1. Cd5S4Se [I4/m, #87], uniaxial strain ε = +2% along [001]: PBEsol calculated bandgap 0.00 eV
2. RhCo5Ni4 [P3m1], -0.75% biaxial strain in the (0001) plane: MS-PBEl calculated bandgap 0.00 eV
3. CuAu-ordered Ga2PAs, (001) in-plane biaxial strain of +2%, no out-of-plane cell relaxation: GW (G₀W₀@PBE) calculated bandgap 1.26 eV; vs measured: unstrained Ga2PAs (alloy, F-43m): band gap = 2.0 eV (300 K)
4. NiLaAs2 [P4/nmm, #129], (001) in-plane biaxial strain of +2%, no out-of-plane cell relaxation: HSE06 calculated bandgap 0.00 eV
5. Mn2CuIO6 [R3, #146]: HISS calculated bandgap 1.34 eV
6. tetragonal Zn3P2, P = 20 GPa: HSE06 calculated bandgap 1.02 eV; vs measured: Zn3P2 (tetragonal, P42/nmc) at ambient pressure: band gap = 1.5 eV (direct)
7. CuGaS2 [R-3m, #166]: HSE06 calculated bandgap 1.62 eV; vs measured: CuGaS2 (chalcopyrite, I-42d): band gap = 2.38 eV (298 K)
8. AcLi3Sb2 [P-3m1, #164], with the lattice vectors of Li3AcBi2: N12-SX calculated bandgap 0.50 eV